First-principles data

In the lab, ZnSb2O6 (P42/mnm) shows a band gap of 3.31 eV (single crystal, 295 K, UV-vis absorption edge).
Task: estimate the HSE06@PBE result for trirutile ZnSb2O6.
Answer: calculated energy gap 2.57 eV

Task: estimate the PBEsol result for Au1 C1 Sr2 (001) (space group Cmcm) (7.5 Å thin film).
Answer: specific surface energy 0.59 J m⁻²